DFT results

Crystal; Space group; System; Functional; Remark; Result; expt.
MgEu2BSi2; Fddd; -; PBE+U; -; magnetic moment 2.4 μ_B/atom; -
C₂N₂Se₂Sr; C2/c, No. 15; -3.6% [001] uniaxial strain, lateral dimensions fixed; DFT-PBEsol; -; "elastic strain energy 4.379 meV/atom; stress along the uniaxial loading direction (positive for tension) -1.892 GPa"; -
GeO₆Si₂; C222, No. 21; -; DFT-r2SCAN; -; mean atomic volume 15 Å^3/atom; -
ordered Si₁.₅Ge₀.₅C; P3m1, No. 156; -; PET-OMat-S (machine-learned potential); -; mean atomic volume 13 Å^3/atom; -
Au₂CuSn₃; C2/m, No. 12; +1% uniaxial deformation along [010]; DFT-PBEsol; -; "lattice parameter along the a axis 21.99 Å; lattice parameter b 4.305 Å; lattice parameter c 5.360 Å; crystal density 10.65 g/cc; mean nearest-neighbour (NN) spacing 2.703 Å; distance from copper to the closest atom in its first coordination shell 2.675 Å"; -
RuNiCu2; Cm; +2% biaxial strain in the (100) plane; DFT-r2SCAN; -; "near-Fermi-level density of states (DOS, window half-width ≈ 0.2 eV) 0.784 states/eV per atom; average Fermi velocity 2.508 10⁵ m/s; spin polarisation of the electronic states near the Fermi level -39.17 %; maximum atom-resolved spin moment 0.665 μB"; -
CoMg₂O₅Zn₂; R-3m, No. 166; -; PBE+U; -; maximum atom-resolved spin moment 2.710 μB; -
2H-CSi; -; starting from the wurtzite structure; BLYP; doubtful: it includes the strain energy of another functional's geometry; energy per atom referenced to the R3m structure 4.45 meV/atom; -
hexagonal La₂O₃; -; -; SCAN; -; mean atomic volume 16 Å^3/atom; La2O3 (Ia-3): volume = 18.62 Å³/atom (diffraction)
Bi₂Pt; I4/mmm, No. 139; -; rSCAN; -; "near-Fermi-level density of states (DOS, window half-width ≈ 0.2 eV) 0.409 states/eV per atom; average Fermi velocity 8.275 10⁵ m/s"; -
AlAs₂Ga₂P; P3m1, No. 156; +1.2% uniaxial deformation along [0001]; DFT-PBE; doubtful; static dielectric constant κ 14; -
Cu₇InO₄; C2/m, No. 12; (001)-plane biaxial strain: +0.75%; DFT-r2SCAN; -; "elastic strain energy 0.125 meV/atom; mean biaxial stress (tension positive) 0.328 GPa"; -